lithium vanadium niobium oxide Li<sub>2</sub>VNbO<sub>6</sub> in R-3, on the lattice of Li2TaNbO6; PET-OMAD-S (machine-learned potential) (remark: doubtful: a control may not isolate what it is meant to, or may not be quite as described; without LO-TO splitting); highest optical phonon frequency at Γ 807 cm^-1
TaNbSb2 in Pc; GGA-PBEsol (remark: without LO-TO splitting); highest optical phonon frequency at Γ 255 cm^-1
phosphorus (P), ultrathin sheet, +0.8% biaxial strain in its plane; vdW-DF-C09 (remark: without LO-TO splitting); highest optical phonon frequency at Γ 456 cm^-1
calcium zinc oxide CaZn<sub>5</sub>O<sub>6</sub> in P3m1; GGA-PBEsol (remark: without LO-TO splitting); highest optical phonon frequency at Γ 602 cm^-1
intermetallic LiIn<sub>2</sub>Sn in Fm-3m; rev-vdW-DF2 (remark: without LO-TO splitting); highest optical phonon frequency at Γ 165 cm^-1
hcp Rh in P63/mmc, +0.8% uniaxial strain along [11-20]; GGA-PBE (remark: without LO-TO splitting); highest optical phonon frequency at Γ 238 cm^-1
cobalt iron boride CoFe<sub>7</sub>B<sub>4</sub> in Cmm2; PET-OMat-S (machine-learned potential) (remark: without LO-TO splitting); highest optical phonon frequency at Γ 547 cm^-1
willemite-II Si3N4 in I-43d; GGA-PBEsol (remark: without LO-TO splitting); highest optical phonon frequency at Γ 922 cm^-1 [measured: Si3N4 (beta, P63/m): highest zone-centre phonon 1045 cm⁻¹ (ceramic, 300 K, micro-Raman)]
WSSe, ultrathin sheet, +3% uniaxial strain in its plane, at right angles to a shortest lattice vector; Stillinger-Weber (force field) (remark: without LO-TO splitting); highest optical phonon frequency at Γ 459 cm^-1
intermetallic MoAg in P-6m2; GGA-PBEsol (remark: without LO-TO splitting); highest optical phonon frequency at Γ 202 cm^-1
NiCuAl2 in P4/mmm, +2.4% biaxial strain in the (001) plane; MACE-MPA-0 (machine-learned potential) (remark: without LO-TO splitting); highest optical phonon frequency at Γ 342 cm^-1
boron arsenide (BAs) in P6<sub>3</sub>/mmc, -1% biaxial strain in the (0001) plane; GFN1-xTB (tight binding) (remark: without LO-TO splitting); highest optical phonon frequency at Γ 902 cm^-1 [measured: unstrained BAs (zinc blende, F-43m): highest zone-centre phonon 698 cm⁻¹ (single crystal, 294 K, Raman spectroscopy)]